When NaAlS2 in R-3m is calculated with r2SCAN+rVV10, the bulk elastic modulus is 68 GPa. We ran r2SCAN+rVV10 on ThZrBi in P4/nmm and found that its bulk elastic modulus is 95 GPa. We ran r2SCAN on Ga$_7$Li$_3$Ge$_6$N$_{16}$ in P6$_3$ and found that its bulk elastic modulus is 163 GPa. We ran r2SCAN on FeAs3 in C2/c and found that its bulk elastic modulus is 93 GPa. We ran r2SCAN on AlCoMn$_2$ in F$\bar{4}$3m and found that its bulk elastic modulus is 105 GPa. We ran r2SCAN+rVV10 on AlGa$_{11}$O$_{18}$ in Cm and found that its bulk elastic modulus is 187 GPa. In the lab, MgSO4 (Cmcm) shows a bulk modulus of 64.11 GPa (neutron powder diffraction to 6.4 GPa at room temperature). We ran r2SCAN on beta-MgSO$_4$ and found that its bulk elastic modulus is 77 GPa. When BiPbPd$_5$ in I4/mmm is calculated with r2SCAN, the bulk elastic modulus is 133 GPa. When CaMgCu2Al2 in Cmmm is calculated with PBEsol, the bulk elastic modulus is 71 GPa. When V2FePd3 in P4/mmm is calculated with r2SCAN, the bulk elastic modulus is 130 GPa. We ran r2SCAN on pirquitasite (SnZnAg$_2$S$_4$) in I$\bar{4}$ and found that its bulk elastic modulus is 62 GPa. When Rh$_2$ZrY in Amm2 is calculated with r2SCAN, the bulk elastic modulus is 128 GPa. When AlGa$_2$Y in P$\bar{3}$m1 is calculated with r2SCAN, the bulk elastic modulus is 71 GPa. We ran r2SCAN on Al$_{11}$Zn$_{10}$Cu$_2$Pd$_{24}$Ta in P$\bar{3}$m1 and found that its bulk elastic modulus is 167 GPa. We ran r2SCAN+rVV10 on Ag4PbMg2SnS8 in P-4 and found that its bulk elastic modulus is 58 GPa. We ran PBEsol on HfGeTe in P4/nmm and found that its bulk elastic modulus is 105 GPa. When NiMgY$_2$O$_6$ in P2$_1$/m is calculated with r2SCAN+U, the bulk elastic modulus is 178 GPa. When Ni$_2$Y$_3$Lu$_3$ in Pmc2$_1$ is calculated with r2SCAN, the bulk elastic modulus is 56 GPa. We ran r2SCAN on Hf$_2$MgB$_3$ in P$\bar{3}$m1 and found that its bulk elastic modulus is 142 GPa. We ran r2SCAN on LuHf$_2$CN$_5$ in C2/m and found that its bulk elastic modulus is 98 GPa. When InSbO$_4$ in P4/m is calculated with PBEsol, the bulk elastic modulus is 92 GPa. We ran r2SCAN on Ir$_3$Ni$_4$Y$_2$Ba$_2$ in C2/m and found that its bulk elastic modulus is 39 GPa. When Rh3Bi4 in C2/m is calculated with r2SCAN+rVV10, the bulk elastic modulus is 98 GPa. We ran PBEsol on BiRuLi$_7$ in P3m1 and found that its bulk elastic modulus is 32 GPa. When Ta17Zn5 in P2/m is calculated with PBEsol, the bulk elastic modulus is 176 GPa. We ran r2SCAN on Hf$_5$Si$_3$N in P6$_3$/mcm and found that its bulk elastic modulus is 173 GPa. We ran r2SCAN on Ca2Ta3C5 in P2/m and found that its bulk elastic modulus is 168 GPa. We ran r2SCAN on Pt$_5$CsSbTe$_2$ in Cmmm and found that its bulk elastic modulus is 49 GPa. When Ra$_3$As$_2$O$_8$ in P$\bar{3}$ is calculated with r2SCAN, the bulk elastic modulus is 51 GPa. When Mn$_7$MoSb$_4$ in P4mm is calculated with r2SCAN, the bulk elastic modulus is 69 GPa. We ran r2SCAN on Ruddlesden-Popper TiSr$_2$O$_4$ in I4/mmm and found that its bulk elastic modulus is 139 GPa. We ran r2SCAN+rVV10 on Hf$_2$HgGeTe$_2$ in P6$_3$/mmc and found that its bulk elastic modulus is 34 GPa.